crystal, symmetry, system, theory, remark, mean atomic volume [Å³/atom], lab value
Nb6RhAu, "Pm-3, cubic", -, GGA-PBEsol, -, 17.0, -
Heusler YPd2Sn, -, P = 2.5 GPa, HSEsol, -, 18.3, YPd2Sn (Fm-3m) at ambient pressure: volume 18.81 Å³/atom (diffraction)
MgZnCdHgSe4, "I-4, tetragonal", -, HSE06, -, 26.9, -
CsKTe, "P4/nmm, tetragonal", -, HSE06, -, 48.1, -
RbAuTeSe2, "C2/c, monoclinic", -, r2SCAN+D3(BJ)-ATM, -, 31.7, -
YSF, "Pnma, orthorhombic", (001) in-plane biaxial strain of -2%, GGA-PBEsol, -, 19.4, unstrained YSF (P63/mmc): volume 19.88 Å³/atom (diffraction)
CdSn2Br6, C2/m, -, SCAN+rVV10, -, 30.1, -
Cs2PbCl4Br2, "I4/mmm, tetragonal", -, LDA, -, 30.0, -
AcGaF6, "R-3m, rhombohedral", P = 16 GPa, HSE06, -, 11.5, -
HfZrTiTe5S, "P1, triclinic", -, r2SCAN+D3(BJ), -, 28.6, -
MgCrO2, "P4/mmm, tetragonal", -, GGA-PBEsol, not the ground state, 9.6, -
AgAl, "Cmme, orthorhombic", -, EAM (force field), doubtful: it relaxed to a cell whose proportions differ from the given one's by over 8%, 16.7, AgAl (R-3m): volume 17.18 Å³/atom (diffraction)